Within r2SCANh, monoclinic Zn2P2S6 in #12 (on the r2SCAN+rVV10 structure) is found to have a calculated minimum vertical gap between the valence and conduction bands of 3.51 eV.
cubic C in #227 was studied in r2SCAN+D4, where its ωTO(Γ) equals 1330 cm⁻¹ and its Γ-point LO phonon wavenumber equals 1330 cm⁻¹. Experiment gives C (Fd-3m) a zone-centre TO phonon of 1331 cm⁻¹ (diamond, Raman) and a zone-centre LO phonon of 1332 cm⁻¹ (diamond).
Within r2SCAN+D4, B1 CdO is found to have a lattice parameter a of 4.692 Å. As measured, it has a = 4.689 Å (cubic, 300 K).
orthorhombic Cu3YBa2O7 was studied in BEEF-vdW, where its spin magnetic moment of Cu equals 0.00 μ_B.
A-type Pr2O3 was studied in r2SCAN0, where its E_form equals -3.62 eV/atom. When it is measured, the formation enthalpy is -1810 kJ/mol (powder, 298 K, solution calorimetry).
Within B3LYP, defect chalcopyrite In2ZnTe4 (on the r2SCAN+rVV10 structure) is found to have a calculated energy band gap of 1.99 eV. As measured, it has a band gap of 1.4 eV (roughly, a direct gap, at an unstated temperature, by optical absorption).
Within PBEsol, tephroite (Mn2SiO4) is found to have a C33 of 241 GPa, a C44 of 39.6 GPa and a C66 of 29.7 GPa.
Within PET-OMat, harmonic, on a structure that the potential relaxed and DFT didn't, rock-salt KBr in #225 is found to have an ωTO(Γ) of 99.6 cm⁻¹. In the lab, it shows a zone-centre TO phonon of 113 cm⁻¹ (infrared reflectivity oscillator fit).
Ba3ZnSb2O9 in P63/mmc was studied in PBE0, where its calculated energy band gap equals 4.95 eV.
M-type hexaferrite Fe12SrO19 was studied in PBE+U, where its V/N equals 11.2 Å^3/atom. Experimentally, it has a volume of 10.39 Å³/atom (diffraction).
cubic Mo3Sb7 in #229 was studied in rev-vdW-DF2, where its longitudinal acoustic velocity (vL) equals 4.66 km/s, its transverse sound speed cT equals 2.54 km/s and its ΘD equals 299 K. In experiments on it, the Debye temperature is 283 K (polycrystal, calorimetric, relaxation calorimetry).
Within B3LYP, NaCl-type CsF (on the r2SCAN structure) is found to have a calculated energy band gap of 7.56 eV. When it is measured, the band gap is 9.9 eV (rocksalt).
Within r2SCANh, tetragonal Cu4O3 in #141 is found to have a calculated minimum vertical gap between the valence and conduction bands of 1.85 eV. In experiments on Cu4O3 (tetragonal paramelaconite, I41/amd), the smallest direct gap is 1.65 eV (film, UV-vis transmittance and reflectance).
Within r2SCAN, anti-ReO3 Cu3N is found to have a calculated energy band gap of 0.22 eV. As measured, Cu3N (Pm-3m) has an optical gap of 1.92 eV (anti-ReO3, UV-vis absorption).
rock-salt RbI in #225 was studied in AM05, where its effective isotropic shear modulus μ equals 4.74 GPa, its isotropic Young's modulus equals 12.0 GPa, its Poisson coefficient ν in the isotropic approximation equals 0.272, its C11 equals 20.4 GPa, its C12 equals 3.0 GPa and its C13 equals 3.0 GPa. In experiments on it, the shear modulus is 5.03 GPa (NaCl structure, polycrystal, 298 K, Voigt-Reuss-Hill average of single-crystal constants, from single-crystal elastic constants), the Young's modulus is 13 GPa (polycrystal, 298 K), the Poisson's ratio is 0.304 (NaCl structure, polycrystal, 298 K, Voigt-Reuss-Hill average of single-crystal constants, from single-crystal elastic constants), the C11 is 25.85 GPa (rock salt, single crystal) and the C12 is 3.4 GPa.
half-Heusler CoTiSb was studied in PBEsol, where its bulk modulus B0 equals 157 GPa.
Within HSE06, garnet-type Al2Co3Si3O12 is found to have a spin magnetic moment of Co of 2.69 μ_B.
Within r2SCAN+D3, chalcopyrite SnZnAs2 in #122 is found to have an effective isotropic shear modulus μ of 36.2 GPa, an isotropic Young's modulus of 91.5 GPa, a Poisson coefficient ν in the isotropic approximation of 0.265, a C11 of 96.0 GPa, a C12 of 49.4 GPa and a C13 of 48.9 GPa. Measurements on it find a Young's modulus of 97.7 GPa.
Within LAK, trigonal Ta4Ba5O15 in #164 (on the r2SCAN structure) is found to have a calculated minimum vertical gap between the valence and conduction bands of 3.84 eV.
Within LDA, chalcopyrite ZnGeAs2 is found to have a longitudinal acoustic velocity (vL) of 4.87 km/s, a transverse sound speed cT of 2.79 km/s and a ΘD of 328 K. As measured, ZnGeAs2 (I-42d) has a transverse speed of sound of 2.73 km/s and a Debye temperature of 263 K (from elastic constants).
monoclinic W10O29 in #10 was studied in PBEsol, where its spin magnetic moment of W equals 0.00 μ_B.
KPb2Cl5 in P21/c was studied in RPBE, where its bulk modulus B0 equals 8 GPa.
Within evGW0, anosovite-type Ta3N5 (on the r2SCAN structure) is found to have a calculated energy band gap of 2.25 eV.
Within LAK, ilmenite-type TiCoO3 is found to have an E_form of -2.56 eV/atom. As measured, it has a formation enthalpy of -1207.5 kJ/mol (trigonal, 298 K).
2-MnP4 in P-1 was studied in r2SCAN+rVV10, where its calculated energy band gap equals 0.64 eV. In the lab, MnP4 (monoclinic 8-layer (8L), C2/c) shows a band gap of 0.28 eV (single crystal, thermal gap, twice the resistivity activation energy, resistivity vs temperature).
Pb3(B3O7)(NO3) in Pnma was studied in revPBE (remark: it relaxed far from the starting structure), where its calculated minimum vertical gap between the valence and conduction bands equals 3.23 eV.
wurtzite ZnO in #186 was studied in r2SCAN0 (remark: without LO-TO splitting), where its top zone-centre optical mode equals 572 cm⁻¹. Measurements on it find a highest zone-centre phonon of 552 cm⁻¹ (the silent B1 mode, at 10 K, by inelastic neutron scattering, on a single crystal).
Within r2SCAN0, orthorhombic GaDy4SbS9 in #41 is found to have a V/N of 21.8 Å^3/atom. When GaDy4SbS9 (Aea2) is measured, the volume is 21.73 Å³/atom (293 K, diffraction).
tetragonal VCeO4 in #141 was studied in BLYP, where its V/N equals 15.3 Å^3/atom. As measured, it has a volume of 14.83 Å³/atom (diffraction).
rhombohedral KIO3 was studied in revPBE+D3, where its V/N equals 18.1 Å^3/atom. Experiment gives KIO3 (P1) a volume of 17.78 Å³/atom (diffraction).
orthorhombic KClO4 in #62 was studied in HSEsol, where its lattice parameter a equals 8.759 Å, its cell length b equals 5.663 Å and its c-axis lattice parameter equals 7.229 Å. In the lab, it shows a = 8.82 Å (oP24, on the paper's own axes).
chalcopyrite GaAgS2 in #122 was studied in BLYP (remark: the highest of several in any direction), where its Γ-point LO phonon wavenumber equals 340 cm⁻¹.